Computed values

crystal & symmetry & system & method & remark & result & observed \\
\hline
monoclinic ordered Mg$_{0.25}$Zn$_{0.75}$Se$_{0.5}$Te$_{0.5}$ & Pm & - & r2SCAN & - & formation energy from the elements -0.8 eV/atom & - \\
trigonal Ge$_3$C & P3m1 & - & GFN1-xTB (tight binding) & - & V/N 19 Å³ per atom & - \\
WBC & P-6m2 & - & PBEsol & - & V/N 9 Å³ per atom & - \\
monoclinic NbW$_2$Mo & P2/m & - & PBE & without LO-TO splitting & top zone-centre optical mode 256 cm⁻¹ & - \\
trigonal ordered MoS$_{1.25}$Se$_{0.75}$ & P3m1 & - & rev-vdW-DF2 & - & length of lattice vector a 3.216 angstrom; unit-cell edge length c 25.17 angstrom; mass per unit volume 5.750 g cm⁻³; mean nearest-neighbor separation 2.444 angstrom; distance from molybdenum to the closest atom in its first coordination shell 2.412 angstrom; first-shell Mo bond distance (max.) 2.531 angstrom & - \\
cubic PdSe & F-43m & - & PBEsol & - & electronic DOS in a window of about ±0.2 eV centered on the Fermi energy 0.869 states/eV per atom; average Fermi velocity 6.452 10⁵ m/s; energy relative to the P42/m phase 254.1 meV/atom & - \\
hexagonal TiSiC$_2$ & P6$_3$mc & +3% biaxial strain in the (0001) plane & RPBE & - & hole eff. mass (directional harmonic avg.) 0.826 m0 & - \\
monoclinic GaAl$_2$N$_2$P & P2$_1$ & - & PBE & - & mean distance between the phosphorus site and the 4 closest atoms 2.351 angstrom & - \\
tetragonal NdZnSbO & P4/nmm & -0.75% biaxial strain in the (001) plane & LDA & - & V/N 19 Å³ per atom & - \\
monoclinic ordered Sc$_{0.5}$Al$_{0.5}$N & C2/m & -3% uniaxial strain along [001], other dimensions held & PET-OMat-S (machine-learned potential) & - & ΔE vs. the undeformed cell 12.08 meV/atom; stress along the uniaxial loading direction (positive for tension) -13.14 GPa & - \\
monoclinic ordered Mg$_{0.75}$Cd$_{0.125}$Zn$_{0.125}$O & P2/m & +1.5% biaxial strain in the (010) plane & vdW-DF-C09 & - & V/N 10 Å³ per atom & - \\
GaAl3N4 & Pm & Pm order with 33% unlike pairs & MACE-MPA-0 (machine-learned potential) & - & total energy with respect to the Pmc21 configuration with 42% unlike-atom pairs 1.029 meV/atom & - \\
triclinic Cu$_2$FeMo$_2$O$_8$ & P-1 & - & PBE+U & - & net spin moment 0.0 μB per atom & - \\
tetragonal AlAsO$_4$ & I-4 & - & PBE0@PBE & - & calculated VBM–CBM gap 7.2 eV & - \\
spinel ZnNi$_2$O$_4$ & - & - & r2SCAN & - & electronic DOS in a window of about ±0.4 eV centered on the Fermi energy 0.448 states/eV per atom; spin polarization near the Fermi level 99.96 %; maximum atom-resolved spin moment 0.951 μ_B & - \\
Bi2Te3 & - & sheet, +0.75% biaxial strain in its plane & PET-OMAD-S (machine-learned potential) & - & ΔE vs. the undeformed cell 0.638 meV/atom; average in-plane stress σ$_{2D}$ (+ tensile, − compressive) 0.408 N/m & - \\
orthorhombic FeB & Pnma & +2% biaxial strain in the (010) plane & vdW-DF-cx & - & electronic DOS in a window of about ±0.2 eV centered on the Fermi energy 0.773 states/eV per atom; spin polarization near the Fermi level -72.40 %; maximum atom-resolved spin moment 1.187 μ_B & unstrained FeB (Pnma): ordered moment = 1.1 μB (for Fe, 4 K, magnetisation) \\
tetragonal Pt$_6$PbSb & P4/mmm & +1.5% uniaxial strain along [110] & PET-OMat-S (machine-learned potential) & - & ΔE vs. the undeformed cell 0.638 meV/atom; stress along the uniaxial loading direction (positive for tension) 0.636 GPa & - \\
orthorhombic YZnIn & Imma & - & PET-OMat-S (machine-learned potential) & - & bulk modulus B 60 GPa & - \\
AlN & - & +3% uniaxial strain along [11-20], other dimensions held & r2SCAN & - & CBM effective mass 0.30 m0 & - \\
trigonal PbZnSSe & P3m1 & -1.5% uniaxial strain along [1-100] & PBE0@PBE & doubtful: the step to a band edge, which was taken from another method's bands, may not hold here & calculated VBM–CBM gap 1.2 eV & - \\
tetragonal ordered Mg$_{0.25}$Hg$_{0.25}$Zn$_{0.5}$Te & P-4m2 & -1.5% uniaxial strain along [100] & HSE06 & - & calculated direct band gap 1.412 eV & - \\
rhombohedral perovskite CsGeBr$_3$ & - & +0.75% shear strain between [0001] and [11-20] & PBEsol & - & mean nearest-neighbor separation 2.869 angstrom; distance from germanium to the closest atom in its first coordination shell 2.613 angstrom; first-shell Ge bond distance (max.) 2.900 angstrom & - \\
rhombohedral Ga$_2$S$_3$ & R-3c & - & PET-OMat-S (machine-learned potential) & - & bulk modulus B 83 GPa & Ga2S3 (Cc): bulk modulus = 47 GPa (powder, high-pressure X-ray diffraction) \\
HfTiV2O8 & Imm2 & - & HSE06 & - & net spin moment 0.2 μB per atom & - \\
monoclinic ScAl$_3$O$_6$ & Cm & on the lattice of GaAl3O6 & PBEsol & - & CBM effective mass 0.45 m0 & - \\
cubic NiW$_3$ & Fm-3m & - & SevenNet-0 (machine-learned potential) & - & V/N 15 Å³ per atom & - \\
hexagonal AlBNAs & P-6m2 & +0.5% biaxial strain in the (0001) plane & PBE+D3(BJ) & - & length of lattice vector a 3.273 angstrom; unit-cell edge length c 6.606 angstrom; mass per unit volume 3.434 g cm⁻³; mean nearest-neighbor separation 1.890 angstrom; distance from aluminum to the closest atom in its first coordination shell 1.890 angstrom; first-shell Al bond distance (max.) 1.890 angstrom & - \\
rhombohedral ordered InGa$_{0.5}$Al$_{0.5}$O$_3$ & R3 & +0.75% uniaxial strain along [0001] & PBE & - & V/N 11 Å³ per atom & - \\
orthorhombic ordered Sn$_{0.5}$Si$_{0.5}$O$_2$ & Cmmm & - & GW (G0W0 from LDA) & - & calculated direct band gap 4.301 eV & - \\
CdSbS2Br & C2/m & - & r2SCAN & - & V/N 25 Å³ per atom & volume = 24.56 Å³/atom (293 K, diffraction) \\
AuAl & R-3m & - & PBEsol & - & formation energy from the elements -0.3 eV/atom & AuAl (β): formation enthalpy = -77.4 kJ/mol \\